Within r2SCAN, Pd5Co3 in P4/mmm is found to have a modulus of elasticity in shear of 70 GPa and a modulus of elasticity in tension of 188 GPa.
Be2MnNb in R-3m was studied in r2SCAN, where its modulus of elasticity in shear equals 93 GPa and its modulus of elasticity in tension equals 227 GPa.
Within r²SCAN+rVV10, TaScO3S in Cm is found to have a magnetization M of 0.00 μB/atom.
Ti3LaO6 in P21/c was studied in r²SCAN+U, where its V/N equals 12.1 Å3/atom.
Within r2SCAN, W2PdMgO8 in P42/mmc is found to have a formation energy per atom of -2.05 eV atom⁻¹.
Within r2SCAN, Ti2Rb4NH2OF15 in P1 is found to have a modulus of elasticity in shear of 10 GPa and a modulus of elasticity in tension of 25 GPa.
La3Mn2Os3O14 in C2 was studied in r²SCAN+U, where its modulus of elasticity in shear equals 79 GPa and its modulus of elasticity in tension equals 204 GPa.
Measurements on Ni0.5Mn0.5Al (alloy, Pm-3m) find a saturation moment per atom of 0.385 μB (4 K, vibrating sample magnetometry). Within r2SCAN, Al2NiMn in P4/mmm is found to have a largest atomic magnetic moment of 3.04 Bohr magnetons, a saturation magnetization of 0.66 T, a magnitude of the spin polarisation P at the Fermi energy of 6 % and an energy of the lowest non-ferromagnetic order relative to the ferromagnetic state of 12 meV per magnetic atom.
LaThCo2Ni8 in P6/mmm (double counting: fixed, kelvin: 600) was studied in PBEsol+DMFT at 600 K with a fixed double counting, where its share of the density of states projected onto magnetic ions at the poorer gap edge in dynamical mean-field theory (0 if there is no gap or a wide band sets it) equals 0.00 %.
Within r²SCAN+rVV10, Ru3P4 in I4122 is found to have a formation energy per atom of -0.42 eV atom⁻¹.
Within r2SCAN, a (001)-oriented surface of VTiN2 in I41/amd is found to have a surface energy per unit area of 1.54 J m⁻².
GaFe3C in R-3m was studied in r2SCAN, where its mass per unit volume equals 7.34 g/cm^3, its energy above the convex hull of competing phases equals 134 meV per atom, its cohesive energy per atom equals 4.86 eV atom⁻¹ and its Fermi-level density of states equals 0.45 per eV per atom.
Within r2SCAN, Be5BaP4 in I-4m2 is found to have an energy above the convex hull of competing phases of 14 meV per atom.
Within r²SCAN+U+rVV10, TiSbO2 in Cmc21 is found to have a mass per unit volume of 5.54 g/cm^3, an energy above the convex hull of competing phases of 47 meV per atom and a Fermi-level density of states of 0.11 per eV per atom.
Within r²SCAN+rVV10 fit to orders, CrSeAt in Pmmn is found to have a magnon bandwidth from energy mapping of 92 meV, a Weiss temperature θ from a fit to spin-configuration energies of 381 K and a mean-field magnetic transition temperature from exchange constants fitted to the energies of spin configurations of 381 K.
Within r²SCAN+rVV10, Ti2SnO6 in P-31m is found to have a formation energy per atom of -2.87 eV atom⁻¹.